Computed values

Crystal & Symmetry & System & Functional & Remark & Result & measured \\
\hline
InVO3 & P21/c & no spin & r2SCAN+U & - & calculated direct band gap 0.94 eV & - \\
CrTiN & P4/nmm & - & r²SCAN & - & modulus of elasticity in shear 158 GPa; E-modulus 371 GPa & - \\
Bi6WO12 & R-3 & - & r2SCAN+rVV10 & - & volume per atom 15 Å³/atom & - \\
Ni2Bi & Pnma & - & r2SCAN+rVV10 & - & theoretical density 11.91 g cm⁻³; decomposition energy ΔEd (compound minus competing phases) 227 meV per atom; E_coh 3.90 eV/atom; total density of states (TDOS) at EF 0.71 per eV per atom & - \\
Be3P2 & P42/nmc & - & r²SCAN & - & volume per atom 13 Å³/atom & - \\
SnSF2 & P1 & - & r2SCAN+rVV10 & - & enthalpy of formation -1.8 eV/atom & - \\
BaSO4 & F-43m & - & r²SCAN & - & volume per atom 16 Å³/atom & BaSO4 (Pnma): volume = 14.44 Å³/atom (diffraction) \\
Ru2BeO & P3m1 & - & r²SCAN & - & theoretical density 9.08 g cm⁻³; decomposition energy ΔEd (compound minus competing phases) 149 meV per atom; E_coh 6.15 eV/atom; total density of states (TDOS) at EF 0.39 per eV per atom & - \\
Nb2V4InSn & P4/mmm & - & r²SCAN & - & modulus of elasticity in shear 64 GPa; E-modulus 167 GPa & - \\
SrTiO & Amm2 & - & r²SCAN & - & enthalpy of formation -1.8 eV/atom & - \\
perovskite SrIrO3 & - & - & r²SCAN & the crystal is unstable & decomposition energy per O2 released 2.45 eV per molecule & - \\
NiSiSb & P2_1/c & - & r²SCAN & - & enthalpy of formation -0.1 eV/atom & - \\
SrMnSiO5 & P6_3/mmc & - & r2SCAN+U & - & max. atomic moment 2.49 μ_B; saturation magnetization 0.00 T; FM stabilisation energy against the most favourable competing order -63.2 meV per magnetic atom & - \\
Mn5Ga3Ge2 & Cmcm & - & r²SCAN & the magnetic order is undecided & total magnetic moment per atom 0.0 Bohr magnetons per atom & - \\
(211) Mn3IrSi surface & P2_13 & - & r²SCAN & - & E_surf 1.9 J m⁻² & - \\
Cd2Zn5FeSnS9 & Cm & - & HSE & - & calculated electronic band gap 1.8 eV & - \\